DFT results

Calculations on Ba2Cu3VS6 (C2/c) with r2SCAN yield a crystal density of 4.46 g/cc, a signed distance to the hull of all other phases (positive above) of 23 meV atom⁻¹ and a cohesive energy of 4.44 eV per atom.
Calculations on MgHgTe$_{2}$ (R3m, rhombohedral) with r2SCAN yield a net magnetization of 0.00 Bohr magnetons per atom.
Calculations on Y$_{6}$GaS$_{5}$ (C2/m, monoclinic) with r2SCAN+rVV10 yield a crystal density of 4.85 g/cc, a signed distance to the hull of all other phases (positive above) of 2 meV atom⁻¹, a cohesive energy of 5.78 eV per atom and a D(E$_{F}$) of 0.33 per eV per atom.
With r2SCAN, we obtain for a (114)-oriented surface of Ca$_{3}$Au$_{4}$Ga$_{4}$ (Immm, orthorhombic) a specific surface energy of 0.86 J m-2.
With r2SCAN+rVV10, we obtain for a (110) slab of scandium lead nitride Sc3PbN (Pm-3m) a specific surface energy of 1.61 J m-2.
With HSE06, we obtain for CuAlGeSe$_{4}$ (I$\bar{4}$, tetragonal) a computed minimum direct band gap of 2.20 eV, a computed SOC-corrected band gap of 2.09 eV, a crystal density of 4.81 g/cc and a signed distance to the hull of all other phases (positive above) of 13 meV atom⁻¹. In the lab, CuAlGeSe4 (tetragonal) shows a band gap of 2.25 eV and a density of 4.75 g/cm³.
With r2SCAN+rVV10, we obtain for a (001)-oriented surface of Sc$_{2}$OsAl (P4/mmm, tetragonal) a specific surface energy of 1.66 J m-2.
With r2SCAN, we obtain for CuO (P4$_{2}$/mmc, tetragonal) a V/N of 10.8 Å³ per atom. Experiment gives CuO (C2/c) a volume of 10.13 Å³/atom (diffraction).
With r2SCAN+rVV10, we obtain for Pb$_{15}$CrS$_{48}$ (Cm, monoclinic) (remark: the magnetic order is undecided) a net magnetization of 0.06 Bohr magnetons per atom.
Calculations on MgIn$_{2}$GeN$_{4}$ (Pmn2$_{1}$, orthorhombic) with r2SCAN, averaged at 300 K, over all directions yield an average effective mass of holes of 1.86 m₀.
Calculations on Hf$_{3}$Nb$_{2}$As$_{3}$ (P6$_{3}$/mcm, hexagonal) with r2SCAN yield a V/N of 17.9 Å³ per atom.
With r2SCANh, we obtain for FeO (C2/c, monoclinic) a computed band gap of 1.81 eV.
With r2SCAN, we obtain for Zr$_{2}$PdAl$_{2}$ (P4/mbm, tetragonal) a net magnetization of 0.00 Bohr magnetons per atom.
Calculations on Ba2CaTeO6 (Fm-3m) with HSE06 yield a computed minimum direct band gap of 5.35 eV, a computed SOC-corrected band gap of 5.35 eV, a crystal density of 6.03 g/cc and a signed distance to the hull of all other phases (positive above) of -76 meV atom⁻¹. In the lab, it shows a density of 6.04 g/cm³ (perovskite-type, X-ray density).
With HSE06, we obtain for Al6Ge5 (R-3c) a computed minimum direct band gap of 1.13 eV.
With the study of adsorption in HSE06 (starting from r2SCAN's structures), we obtain for a (01$\bar{1}$1)-oriented surface of Rh$_{2}$AlSi$_{2}$ (P$\bar{3}$m1, trigonal) an energy of hydrogen adsorption with the Heyd–Scuseria–Ernzerhof (HSE06) functional of -0.177 eV, a CO adsorption energy (HSE06) of -0.89 eV and an atomic hydrogen adsorption energy minus CO adsorption energy with the HSE06 hybrid functional of 0.72 eV.
Calculations on La3Re2O10 (C2/m) with r2SCAN yield a net magnetization of 0.00 Bohr magnetons per atom.
Calculations on InSbSe (P21/m) with HSE06 yield a computed minimum direct band gap of 1.39 eV.
With r2SCAN, we obtain for arsenopyrite-type RuSbTe (P2$_{1}$/c, monoclinic) a V/N of 22.4 Å³ per atom.
Calculations on Mn$_{3}$Zn$_{5}$ (Cmmm, orthorhombic) with r2SCAN (remark: the magnetic order is undecided) yield a largest local moment of 3.74 Bohr magnetons, a volume magnetization μ$_{0M}$ of 0.38 T, an abs(P(E$_{F}$)) of 12 % and an energy change from FM to the most stable non-FM ordering of -1 meV per magnetic atom.
Calculations on a (110)-oriented surface of fcc Ir (Fm$\bar{3}$m, cubic) with r2SCAN yield a specific surface energy of 3.10 J m-2.
With r2SCAN+U, we obtain for Ba$_{2}$AlCr$_{2}$F$_{11}$ (P3$_{2}$, trigonal) an elastic shear modulus of 23 GPa and a modulus of elasticity in tension of 60 GPa.
With r2SCAN+rVV10, we obtain for Ca$_{3}$Cu$_{2}$O$_{5}$ (Immm, orthorhombic) a net magnetization of 0.00 Bohr magnetons per atom.
With r2SCAN, we obtain for ZrOS (P2$_{1}$3, cubic) a heat of formation of -2.80 eV per atom.
Calculations on Dy$_{3}$TeSe$_{2}$ (Immm, orthorhombic) with r2SCAN+rVV10 yield a V/N of 25.0 Å³ per atom.
Calculations on BaPdSb$_{2}$ (Cmcm, orthorhombic) with r2SCAN+rVV10 yield a V/N of 28.0 Å³ per atom.
Calculations on a (010)-oriented surface of AgAlTeS (Cc, monoclinic) with r2SCAN+rVV10 yield a VBM depth below vacuum of 5.68 eV.
Calculations on Cu$_{16}$Fe$_{8}$SnSi$_{7}$Se$_{32}$ (C2, monoclinic) with r2SCAN yield a largest local moment of 3.29 Bohr magnetons, a volume magnetization μ$_{0M}$ of 0.00 T and an energy change from FM to the most stable non-FM ordering of -16 meV per magnetic atom.
With r2SCAN, we obtain for CuAg$_{9}$ (C2/m, monoclinic) an elastic shear modulus of 32 GPa and a modulus of elasticity in tension of 86 GPa.
With r2SCAN, we obtain for a (001)-oriented surface of Pt$_{6}$Cu$_{5}$In (P2/m, monoclinic) an energy of hydrogen adsorption with the regularized-restored SCAN (r²SCAN) functional of -0.65 eV, an energy of sulfur adsorption with the regularized-restored SCAN (r²SCAN) functional of -1.78 eV and a r2SCAN adsorption energy of H relative to that of S of 1.13 eV.
Calculations on Cu$_{2}$MgSnTe$_{4}$ (I$\bar{4}$2m, tetragonal) with r2SCAN yield a formation energy of the most stable exchange antisite pair of 0.14 eV.
Calculations on Sc6ZnTe2 (P-62m) with r2SCAN+rVV10 yield a heat of formation of -0.72 eV per atom.